First-principles data

PET-MAD-S 1.6 (machine-learned potential) run on perovskite-type NbRbO3 [Amm2, #38], under biaxial strain of -1% in the (001) plane finished: volume = 14 Å³ per atom [experimental value: unstrained NbRbO3 (Amm2): volume 13.63 Å³/atom (300 K, diffraction)]
DFT-PBEsol run on SbAl3PAs3 [Pm, #6] finished: volume = 23 Å³ per atom
DFT (r2SCAN) run on rutile SnO2 finished: volume = 12 Å³ per atom [experimental value: volume 11.97 Å³/atom (diffraction)]
PBE+U run on GdCo4C [P6/mmm] finished: volume = 12 Å³ per atom
GFN1-xTB (tight binding) run on AlGaP2 [P3m1] finished: volume = 22 Å³ per atom
DFT-PBE run on LaRh2InSn [I4mm] finished: volume = 23 Å³ per atom
PET-OMAD-S (machine-learned potential) run on NbSiC2 [R3m, #160] finished: volume = 12 Å³ per atom
PBEsol+U run on CuNa3I4 [R-3m, #166], pressure: 2 GPa finished: volume = 28 Å³ per atom
GFN1-xTB (tight binding) run on AlGaAs2 [P3m1, #156], P3m1 ordering, 17% unlike pairs finished: volume = 23 Å³ per atom
DFT-PBEsol run on VTaC2 [I41/amd] finished: volume = 10 Å³ per atom
DFT-PBE run on ZrSnBa2O6 [P4/mmm, #123] finished: volume = 15 Å³ per atom
DFT (LDA) run on TaTiSi2 [Pmm2, #25] finished: volume = 15 Å³ per atom
DFT-PBE run on TaNb2N3 [Cm], +1.5% biaxial strain in the (001) plane finished: volume = 11 Å³ per atom
PET-MAD-S 1.6 (machine-learned potential) run on Ti2PbSrO6 [P4/mmm, #123], under biaxial strain of -0.75% in the (001) plane finished: volume = 12 Å³ per atom
AM05 run on HfPN3 [Amm2, #38] finished: volume = 14 Å³ per atom
vdW-DF-cx run on LiSbTe2 [P-3m1, #164], ε_[0001] = -3%, uniaxial finished: volume = 28 Å³ per atom